Compound  Space group  Case  measured  Functional  Static dielectric constant κ
Rb2Cd2SnTe4  C2/m, #12  lattice fixed to that of Cs2Cd2SnTe4  -  DFT-PBEsol  27
ordered Al0.5Ga0.5SiO3  P31m, #157  -  -  DFT-PBEsol  8
argutite (GeO2)  -  -1.5% (110) biaxial strain  unstrained GeO2 (P42/mnm): static permittivity = 14.5 (single crystal, in the basal plane, infrared reflectance)  DFT-r2SCAN  12
YTlSe2  P63/mmc, #194  +2% (0001) biaxial strain  -  DFT-PBEsol  22